First-principles data

AlAs₂Br₂V (I4̄m2), (001) biaxial strain, ε = +2%; DFT-PBEsol (remark: doubtful); cell volume per atom: 23 Å³ per atom
BaHf₂O₆Sr (P4/mmm), uniaxial strain ∥ [110]: +2%; HSE06@PBE; calculated bandgap: 5.3 eV
Ga₂H₂Pb (P3̄m1); DFT-PBEsol; crystal density: 7.713 g cm⁻³; unit-cell parameter a: 4.383 Å; unit-cell edge length c: 4.511 Å; mean distance between the lead site and the 6 closest atoms: 2.556 Å
CoF₂ (P4₂/mnm); PBE+U; maximum spin magnetic moment on a single atom: 2.785 μB; vs observed: ordered moment 2.57 μB (for Co, at a low temperature)
InGaSbCl (P3m1), at 1 GPa; vdW-DF-C09; near-Fermi-level density of states (DOS, window half-width ≈ 0.2 eV): 0.328 states/eV per atom
Ir2GaPb (P-6m2), on the lattice of Ir2GaSb; DFT-PBE; near-Fermi-level density of states (DOS, window half-width ≈ 0.2 eV): 0.513 states/eV per atom; average band velocity magnitude at EF: 3.956 10⁵ m/s
CuFeO₄Si (Pnma); PBE+U; unit-cell parameter a: 10.98 Å; b lattice parameter: 5.992 Å; unit-cell edge length c: 4.830 Å
FeNbSb (F4̄3m), [001], [110] shear strain component = +6.75%; PET-OMat-S (machine-learned potential); energy relative to the unstrained structure: 16.66 meV/atom; shearing stress: 4.498 GPa
Cu₃TaTi₂ (P3m1); r²SCAN+SOC (remark: doubtful: it includes the strain energy of another functional's geometry); formation energy per atom: 0.2 eV atom⁻¹
Al₅As₆In (P3m1); DFT-PBEsol; crystal density: 4.075 g cm⁻³; average distance from each atom to its closest neighbor: 2.475 Å; unit-cell parameter a: 4.053 Å; unit-cell edge length c: 20.03 Å; mean distance between the As site and its first-shell neighbors: 2.484 Å
MnAs (Pnma); DFT-PBEsol; unit-cell parameter a: 5.420 Å; b lattice parameter: 3.372 Å; unit-cell edge length c: 5.968 Å; crystal density: 7.907 g cm⁻³; average distance from each atom to its closest neighbor: 2.334 Å; shortest bond length from As to its first coordination sphere: 2.334 Å; vs observed: MnAs (P63/mmc): density 6.18 g/cm³
AlNbO₄ (P4̄m2); HSE06@PBE; calculated minimum direct band gap: 4.331 eV
PtSSe, two-dimensional (2D) nanosheet, in-plane εxx = εyy = +2%; DFT-PBEsol; energy relative to the unstrained structure: 9.728 meV/atom; average in-plane stress (tensile positive): 1.989 N/m
Zr2TiVSi4 (Pmmm), at 5 GPa; DFT-PBE; distance from titanium to the furthest atom in its first coordination sphere: 2.886 Å; ΔV/V0: -3.644 %
InN₆Sc₄Y (P4mm); MACE-MPA-0 (machine-learned potential); elastic stiffness constant C44: 139.8 GPa
Si₄TiV (F222), (100) biaxial strain, ε = +1%; PET-OMAD-S (machine-learned potential); energy relative to the unstrained structure: 2.851 meV/atom; average in-plane normal stress (+ tensile, − compressive): 3.498 GPa
BaO₆PbZr₂ (P4/mmm), (001) biaxial strain, ε = +1%; DFT-PBE; energy relative to the unstrained structure: 2.822 meV/atom; average in-plane normal stress (+ tensile, − compressive): 3.099 GPa
MgO₄SiZn (Imma), +2.4% [001] uniaxial strain, lateral dimensions fixed; rigid-ion Morse (force field); energy relative to the unstrained structure: 4.778 meV/atom; longitudinal stress in uniaxial tension (+) or compression (−): 6.365 GPa
NiRuSi (F4̄3m); DFT (LDA); cell volume per atom: 13 Å³ per atom
HfO₃Pb (Pm3̄m), keeping the PbTiO₃ lattice; mBJ; harmonic mean of the directional hole effective masses: 0.504 m₀
CdCr₄O₁₂Zn₃ (Im3̄); DFT-r2SCAN; calculated band gap on the k-point mesh, which may exceed the true gap (0 if below 0.1 eV): 0.00 eV
ScPb2TaO6 (Pmm2); DFT-PBE (remark: without LO-TO splitting); ω_max(Γ): 721 1/cm; vs observed: ScPb2TaO6 (Fm-3m): highest zone-centre phonon 830 cm⁻¹ (Raman scattering)
MnCoNi2 (Pmmm), -4.5% uniaxial strain along [001]; DFT (LDA); near-Fermi-level density of states (DOS, window half-width ≈ 0.4 eV): 1.420 states/eV per atom; maximum spin magnetic moment on a single atom: 2.601 μB
BaCaO₆Ti₂ (P4/mmm); DFT-PBEsol; calculated bandgap: 1.8 eV
MoSe₈TiW₂ (Pmm2), at a pressure of 1.5 GPa; PBE+D3(BJ); calculated bandgap: 0.0 eV
Cs₂S₃ (Cmc2₁); SevenNet-l3i5+D3(BJ) (machine-learned potential); cell volume per atom: 34 Å³ per atom; vs observed: volume 34.21 Å³/atom (diffraction)
C₂SiTa (P4̄m2); DFT-PBE; cell volume per atom: 13 Å³ per atom
hexagonal GeSb4Te7 (P-3m1); DFT (LDA); cell volume per atom: 30 Å³ per atom
Zn₃Zr (Fm3̄m); DFT (LDA); near-Fermi-level density of states (DOS, window half-width ≈ 0.2 eV): 0.334 states/eV per atom; average band velocity magnitude at EF: 5.059 10⁵ m/s
BaCl₂F₂Sr (Imma); DFT-PBE; distance from barium to the furthest atom in its first coordination sphere: 2.677 Å
AlO₃Sc (R32); DFT-PBE; calculated minimum direct band gap: 4.565 eV
GeSb2Se2Te2 (R-3m), at 2 GPa; DFT-PBEsol; cell volume per atom: 25 Å³ per atom